Au2Cu2SnIn [I4mm]; r2SCAN+rVV10; formation energy -0.12 eV per atom
ordered Ga0.4Al0.6As0.6Sb0.4 [Imm2]; r2SCAN; formation energy -0.40 eV per atom
SrNbO3 [Imma]; PBEsol; formation energy -2.93 eV per atom
HfPtGe [P6_3mc]; r2SCAN; formation energy -0.95 eV per atom
ZrTaRu2 [Fm-3m]; optB88-vdW; formation energy -0.49 eV per atom
CuInSn [F-43m]; r2SCAN+D3(BJ) (remark: doubtful: it includes the strain energy of another functional's geometry); formation energy -0.02 eV per atom
Cu2TlBSe4 [I-4]; LDA; formation energy -0.12 eV per atom
Mg2HgZn2Se5 [R3m]; PET-OMat-S (machine-learned potential); formation energy -0.80 eV per atom
TiRh2Zn [Fm-3m]; LDA (remark: doubtful: it includes the strain energy of another functional's geometry); formation energy -0.79 eV per atom
LaRu2Al2 [I4/mmm]; r2SCAN; formation energy -0.51 eV per atom
ordered SrZn0.5Cd0.5OSe [Cm]; LDA (remark: doubtful: it includes the strain energy of another functional's geometry); formation energy -1.81 eV per atom
Sn3SSe2Te3 [P3m1]; mBEEF (remark: doubtful: it includes the strain energy of another functional's geometry); formation energy -0.07 eV per atom
BaZn2Si2 [I4/mmm]; PBEsol; formation energy -0.36 eV per atom
TaCo2Al [Fm-3m]; WC; formation energy -0.48 eV per atom
AgInTe2 [R3m]; r2SCAN; formation energy -0.31 eV per atom [experiment: AgInTe2 (I-42d): formation enthalpy -115.1 kJ/mol (powder, 298 K, solid-state EMF at 420-489 K)]
Ca2AuO2I [R-3m]; revTPSS (remark: doubtful: it includes the strain energy of another functional's geometry); formation energy -1.91 eV per atom
Sr4Ag3AuBi4 [Cm]; vdW-DF-cx (remark: doubtful: it includes the strain energy of another functional's geometry); formation energy -0.65 eV per atom
TaPdS2 [P-6m2]; r2SCAN; formation energy -0.89 eV per atom
MgIrAgIn [F-43m]; AM05; formation energy -0.18 eV per atom
TiSnPtSe6 [P312]; vdW-DF2; formation energy -0.52 eV per atom
ordered BeZnS1.25Se0.75 [P3m1]; SCAN+rVV10 (remark: doubtful: it includes the strain energy of another functional's geometry); formation energy -0.98 eV per atom
HfTiNb2Se8 [C2/m]; r2SCAN+D3(BJ); formation energy -1.16 eV per atom
TiTa2Ge6 [C222]; optPBE-vdW; formation energy -0.23 eV per atom
ordered CsO4I0.5Br0.5 [I-4m2]; PBEsol+D3(BJ); formation energy -0.72 eV per atom